Calculated properties

Formula  Space group  System  Theory  Remark  Calculated band gap [eV]  measured
InGaSc$_4$N$_6$ (indium gallium scandium nitride)  Cm  -  DFT-HSE06  -  2.6  -
InAlMo2O8  P-3m1  +1% biaxial strain in the (0001) plane, other dimensions held  DD-r²SCANH  -  5.3  -
Co-Ni-Al compound Co$_2$NiAl$_2$  R3m  -  DFT-HSE06  -  0.0  -
ordered Ga$_{0.5}$Al$_{0.5}$As  P2$_1$/m  -  r²SCAN-L  -  0.5  -
alpha-Sn  Fd-3m  +1.2% biaxial strain in the (001) plane  DFT-r2SCAN  -  0.0  unstrained Sn (α, Fd-3m): band gap 0.0 eV (300 K)
ordered Cd$_{0.5}$Zn$_{0.5}$S$_{0.625}$Se$_{0.375}$  R3m  -  HISS  -  2.1  -
beta-HfNBr  R-3m  -  rVV10  -  1.8  -
SiSb$_2$S$_4$  R-3m  -  rev-vdW-DF2  -  0.2  -
LuNbO$_4$ (lutetium niobium oxide)  P2/c  -  DD-r²SCANH  -  5.7  -
Ti2PS2  C2/m  -  HISS  -  0.0  -
Ba2GeO4  I4/mmm  on the lattice of Ba2SnO4  r²SCAN+D3(BJ)-ATM  -  2.6  -
LiPbSb (lithium lead antimonide)  P4/nmm  -  HSE12  doubtful: the k-points may have missed a band edge, or a crossing of bands  0.6  -
Rb$_2$LiRhBr$_6$ (rubidium lithium rhodium bromide)  P-3m1  under uniaxial strain of +2% in the [11-20] direction  DFT-HSE06  -  2.8  -
WTe$_3$Se$_8$  R-3m  at p = 3 GPa  DFT-HSE06  -  0.0  -
Cu$_2$As (copper arsenide)  Immm  -  HSEsol  -  0.0  -
Pb3Sn2Se4Te  R3m  +4.5% shear strain between [0001] and [1-100]  HISS  -  0.6  -
Pb6SnTe7  R-3m  -  DFT-HSE06  -  1.0  -
La3Lu3Bi2O6  Cm  -  DD-RSH-CAM+SOC  -  0.6  -
hexagonal LiO  P63/mmc  -1% biaxial strain in the (11-20) plane  GLLB-SC  -  4.4  unstrained LiO (P63/mmc): optical gap 3.0 eV (powder, 295 K, UV/Vis diffuse reflectance)
MgSe (magnesium selenide)  R3m  under uniaxial strain of +0.8% in the [1-100] direction  MS-PBEl  -  3.4  unstrained MgSe (zinc blende, F-43m): band gap 4.05 eV (300 K)
CaRh$_3$SnGe (calcium rhodium tin germanide)  P-6m2  -  DFT-HSE06  -  0.0  -
Ga$_7$P$_2$N$_4$Sb  R3m  -  DFT-HSE06  -  0.0  -
wurtzite AlAs  -  -  r²SCAN+D3(BJ)  -  2.1  AlAs (F-43m): band gap 2.16 eV (298 K)
ordered Cs$_{0.5}$Rb$_{0.5}$I  P4/mmm  -  DFT-PBEsol  -  3.6  -
Ba$_2$La$_4$SO$_7$  R3m  biaxially strained by +3% in the (0001) plane  DFT-r2SCAN  -  3.9  -
Ag2TiF6  P-31m  -  DFT-HSE06  -  4.6  -
Ag$_2$ZnSiSe$_3$S  Pmn2$_1$  -  DD-RSH-CAM  -  2.4  -
BaPbSe$_2$ (barium lead selenide)  R-3m  -  DFT-HSE06  -  2.3  -
Ti$_2$CSi  Pmn2$_1$  -  DFT-PBEsol  -  0.0  -
KTlS$_2$ (potassium thallium sulfide)  P-6m2  -  SCAN+rVV10  -  1.6  -
1T-PtS$_2$  -  -  PBEsol0  -  1.9  band gap 0.95 eV (layer-type structure)
Z phase (TaCrN)  -  biaxially strained by -0.5% in the (100) plane  DFT-HSE06  -  0.0  -